Q: What does GGA-PBEsol give for CdZn₄S₅ [No. 160]?
A: The V/N is 20 Å^3/atom.

Q: What does MACE-MPA-0+D3(BJ) (machine-learned potential) give for Sc₂InGaO₆ [No. 164]?
A: The V/N is 12 Å^3/atom.

Q: What does CHGNet 0.3.0 (machine-learned potential) give for InAlN₂ [No. 31]?
A: The V/N is 13 Å^3/atom.

Task: estimate the PET-OMat-S (machine-learned potential) result for K₃SbSe₄ [No. 161].
Answer: V/N 34 Å^3/atom
Experimentally, it has a volume of 31.74 Å³/atom (diffraction).